How well do first-principles methods describe CoUO4 (Imma)?

Néel temperature. Calculations give 10 K with r2SCAN+U. Experiment gives 12 K (orthorhombic).

Curie-Weiss temperature. Calculations give 2.5 K with r2SCAN+U. Experiment gives -23 K.

Volume. Calculations give 12.34 Å³/atom with r2SCAN+U. Experiment gives 12.23 Å³/atom (diffraction).